[DFT-PBEsol] CuInSnO4 (Pmc21), at 10 GPa: theoretical bandgap energy = 0.00 eV
[optB88-vdW] InGaS2 (P-6m2): elastic modulus C13 = 15.90 GPa, elastic modulus C33 = 43.96 GPa, elastic modulus C44 = 13.59 GPa, Poisson's ratio (Hill) = 0.258
[Stillinger-Weber (force field)] Cd2HgZnS4 (P3m1), -3% uniaxial strain along [11-20], other dimensions held: ΔE vs. the undeformed cell = 8.528 meV per atom, σ (uniaxial, tension positive) = -3.889 GPa
[DFT-PBEsol] Fe2Co3Ni3 (Fmmm, orthorhombic), under uniaxial strain of -4.5% in the [010] direction: volume = 10.5 A^3/atom
[DFT-PBE] Ag2CuIn (P3m1): ΔHf = 0.10 eV/atom
[HSE06@PBE] MoSSe (P-6m2, hexagonal): theoretical bandgap energy = 1.15 eV; vs experimental value: MoSSe (P3m1): band gap 1.96 eV (film, 1 layer, 13 K, scanning tunnelling spectroscopy)
[DFT (LDA)] TiMo2NbS8 (P3m1, trigonal): DOS within ~0.4 eV of EF = 0.306 states/eV per atom
[CHGNet 0.3.0 (machine-learned potential)] BaAl2HfO6 (P4/mmm, tetragonal): volume = 10.7 A^3/atom